Simulation summary

When Ag substituting for Au (6-fold site) in Au2Pb (C2/m) (under +2.4% of biaxial strain in the (110) plane, 1 in 24) is calculated with GGA-PBEsol (remark: doubtful: the cells may differ in a second way, such as a distortion that only some of them made, so their differences needn't come from the stated change), the unit cell dimension a is 9.802 Å, the lattice constant c is 5.462 Å, the mean distance between the dopant and its 6 nearest neighbours is 2.855 Å and the per-atom volume change ΔV/V0 is -0.221 %.

We ran GGA-PBEsol on zinc metasilicate (C2/m) and found that its unit cell dimension a is 12.20 Å, its lattice parameter b is 2.822 Å and its lattice constant c is 5.727 Å.

When B₆Mn₂Ti (R-3m) is calculated with GGA-PBE, the unit cell dimension a is 5.186 Å and the lattice constant c is 9.205 Å.

We ran GGA-PBEsol on vacancy-ordered double perovskite cesium hexaiodotellurate(IV) and found that its unit cell dimension a is 11.61 Å, its density ρ is 4.903 g/cm3, its average nearest-neighbour interatomic distance is 3.193 Å and its min. internuclear distance is 2.933 Å. When it is measured, a = 11.7 Å (K2PtCl6 type, X-ray powder diffraction) and the density is 4.7 g/cm³ (cubic).

We ran GGA-PBE on BaFPZn (P4/nmm) and found that its unit cell dimension a is 4.171 Å and its lattice constant c is 9.519 Å. In the lab, it shows a = 4.156, c = 9.457 Å (293 K, diffraction).

We ran GGA-PBE on C₂GeSi₄Sn (Cm) and found that its unit cell dimension a is 6.269 Å, its lattice parameter b is 3.619 Å, its lattice constant c is 12.12 Å, its density ρ is 3.958 g/cm3, its average nearest-neighbour interatomic distance is 2.092 Å and its Ge–neighbour distance averaged over the 4 closest atoms is 2.245 Å.

We ran GGA-PBE on a lead-for-lithium substitution (Pb_Li) in Ag₂LiNaO₂ (C2/c) (1 in 4) and found that its unit cell dimension a is 11.73 Å, its lattice parameter b is 5.989 Å, its lattice constant c is 6.042 Å, its mean distance between the dopant and its 4 nearest neighbours is 2.500 Å and its per-atom volume change ΔV/V0 is 5.790 %.

We ran GGA-PBE on Cu3FeSb2 (P4mm) and found that its unit cell dimension a is 3.964 Å, its lattice constant c is 6.295 Å, its density ρ is 8.225 g/cm3, its average nearest-neighbour interatomic distance is 2.621 Å and its Fe–neighbour distance averaged over the 9 closest atoms is 2.711 Å.

We ran GGA-PBE on AgBr₂Cu (R3m) and found that its unit cell dimension a is 4.173 Å and its lattice constant c is 21.44 Å.

We ran GGA-PBEsol on an indium-for-mercury substitution (In_Hg) in mercury(II) sulfate (Pmn2₁) (25% In) (remark: doubtful) and found that its unit cell dimension a is 6.662 Å.

When AgCoCu (I4mm) is calculated with DFT-LDA, the unit cell dimension a is 2.611 Å, the lattice constant c is 10.95 Å, the density ρ is 10.25 g/cm3, the average nearest-neighbour interatomic distance is 2.495 Å and the min. internuclear distance is 2.437 Å.

When a tin-for-germanium substitution (Sn_Ge) in ordered PdGe₀.₂₅Si₀.₇₅ (R3) (1 in 4) is calculated with GGA-PBE, the unit cell dimension a is 6.901 Å, the lattice constant c is 8.845 Å, the mean distance between the dopant and its 13 nearest neighbours is 2.921 Å and the per-atom volume change ΔV/V0 is 1.508 %.

When Ge substituting for As (site 2 of 5) in In7P2As5 (R3m) (20% Ge) is calculated with r²SCAN, the unit cell dimension a is 4.260 Å, the lattice constant c is 74.25 Å, the mean distance between the dopant and its 4 nearest neighbours is 2.680 Å and the per-atom volume change ΔV/V0 is 0.340 %.

When Sb substituting for Te (site 4 of 4) in Mo3ReTe8 (Pmm2) (3.12% Sb) is calculated with r²SCAN+rVV10, the unit cell dimension a is 3.543 Å, the lattice parameter b is 14.04 Å, the lattice constant c is 6.141 Å, the mean distance between the dopant and its 3 nearest neighbours is 2.758 Å and the per-atom volume change ΔV/V0 is -0.570 %.

When an iron-for-aluminum substitution (Fe_Al) (next to 8 Al, 3 Hf and 1 Nb) in Al₆HfNb (C2/m) (1 in 18) is calculated with GGA-PBE, the unit cell dimension a is 9.550 Å, the lattice parameter b is 3.881 Å, the lattice constant c is 7.812 Å, the mean distance between the dopant and its 12 nearest neighbours is 2.820 Å and the per-atom volume change ΔV/V0 is -0.772 %.

We ran r²SCAN+D3(BJ) on a phosphorus-for-sulfur substitution (P_S) (next to 1 Mo and 2 Ti) in Mo₂S₈TaTi (Pmm2) (1 in 32) and found that its unit cell dimension a is 3.262 Å, its lattice parameter b is 12.10 Å, its lattice constant c is 5.688 Å, its mean distance between the dopant and its 3 nearest neighbours is 2.320 Å and its per-atom volume change ΔV/V0 is 0.819 %.

We ran GGA-PBEsol on a niobium-for-titanium substitution (Nb_Ti) (site 3 of 3) in ordered Hf₀.₂₅Ti₀.₇₅Si (Pm) (16.7% Nb) and found that its unit cell dimension a is 5.045 Å, its lattice parameter b is 3.660 Å, its lattice constant c is 6.568 Å, its mean distance between the dopant and its 7 nearest neighbours is 2.640 Å and its per-atom volume change ΔV/V0 is 0.425 %.

We ran GGA-PBEsol on a sulfur-for-selenium substitution (S_Se) in Cd₂SeTe₂Zn (P3m1) (1 in 4) and found that its unit cell dimension a is 4.383 Å, its lattice constant c is 10.76 Å, its mean distance between the dopant and its 4 nearest neighbours is 2.569 Å and its per-atom volume change ΔV/V0 is -1.032 %.

We ran GGA-PBE on a cadmium-for-gallium substitution (Cd_Ga) in ordered Ga₀.₅Al₀.₅Sb (P-4m2) (12.5% Cd) and found that its unit cell dimension a is 4.414 Å, its lattice constant c is 6.240 Å, its mean distance between the dopant and its 4 nearest neighbours is 2.799 Å and its per-atom volume change ΔV/V0 is 0.844 %.

When ordered Mg₀.₇₅Zn₀.₂₅O (C2/m) is calculated with GGA-PBE, the unit cell dimension a is 10.01 Å, the lattice parameter b is 3.022 Å, the lattice constant c is 5.228 Å, the density ρ is 4.314 g/cm3, the average nearest-neighbour interatomic distance is 2.126 Å and the lattice angle β of the conventional cell is 100.1 °.

We ran r²SCAN on a gallium-for-iron substitution (Ga_Fe) (site 6 of 6) in CoFe₆Ni₂Pd (P4mm) (16.7% Ga) and found that its unit cell dimension a is 2.646 Å, its lattice constant c is 17.35 Å, its mean distance between the dopant and its 14 nearest neighbours is 2.773 Å and its per-atom volume change ΔV/V0 is 1.775 %.

When delafossite CuO₂Sc (R-3m) is calculated with GGA-PBEsol, the unit cell dimension a is 3.207 Å and the lattice constant c is 16.98 Å. In the lab, it shows a = 3.22, c = 17.1 Å (3-layer polytype, powder).

We ran GGA-PBEsol on dicobalt boride (I4/mcm) and found that its unit cell dimension a is 4.904 Å and its lattice constant c is 4.189 Å. In the lab, it shows a = 5.014, c = 4.219 Å (Guinier powder XRD).

We ran GGA-PBE on a gallium-for-arsenic substitution (Ga_As) (5-fold site) in As₂Ir₂La (Cmme) (1 in 12) and found that its unit cell dimension a is 6.150 Å, its lattice parameter b is 6.160 Å, its lattice constant c is 10.05 Å, its mean distance between the dopant and its 5 nearest neighbours is 2.595 Å and its per-atom volume change ΔV/V0 is 0.287 %.

When a lead-for-indium substitution (Pb_In) in ordered In₀.₅Al₀.₅P (P3m1) (11.1% Pb) is calculated with GGA-PBEsol, the unit cell dimension a is 4.010 Å, the lattice constant c is 6.620 Å, the mean distance between the dopant and its 4 nearest neighbours is 2.655 Å and the per-atom volume change ΔV/V0 is 1.072 %.

We ran rev-vdW-DF2 on Br substituting for S (site 2 of 3) in ZrTi2S6 (P-3m1) (4.17% Br) and found that its unit cell dimension a is 3.481 Å, its lattice constant c is 17.28 Å, its mean distance between the dopant and its 3 nearest neighbours is 2.750 Å and its per-atom volume change ΔV/V0 is 0.773 %.

We ran r²SCAN+D3(BJ) on a niobium-for-tungsten substitution (Nb_W) (next to 3 S and 3 Te) in S₂SeTeW₂ (P3m1) (1 in 8) and found that its unit cell dimension a is 3.312 Å, its lattice constant c is 12.91 Å, its mean distance between the dopant and its 6 nearest neighbours is 2.589 Å and its per-atom volume change ΔV/V0 is 0.718 %.

When ordered Ge₀.₅Si₀.₅O₂ (Pmmm) is calculated with GGA-PBE, the unit cell dimension a is 2.799 Å, the lattice parameter b is 6.166 Å, the lattice constant c is 6.183 Å, the density ρ is 5.126 g/cm3, the average nearest-neighbour interatomic distance is 1.831 Å and the Ge–neighbour distance averaged over the 6 closest atoms is 1.881 Å.

When zinc-blende InAs (F-43m) is calculated with GGA-PBEsol, the unit cell dimension a is 6.088 Å. Experiment gives it a = 6.06 Å (unstrained).

We ran r²SCAN+D3(BJ) on Mo₃S₇TeW (P3m1) and found that its unit cell dimension a is 3.211 Å and its lattice constant c is 25.19 Å.

When MgCu2-type HfMo₂ is calculated with r²SCAN, the unit cell dimension a is 7.549 Å. In the lab, it shows a = 7.555 Å (η, MgCu2 type).

We ran GGA-PBE on YCd4SbO4 (P4/mmm) and found that its unit cell dimension a is 4.745 Å, its lattice constant c is 8.203 Å, its density ρ is 6.513 g/cm3, its average nearest-neighbour interatomic distance is 2.341 Å and its O–neighbour distance averaged over the 4 closest atoms is 2.334 Å.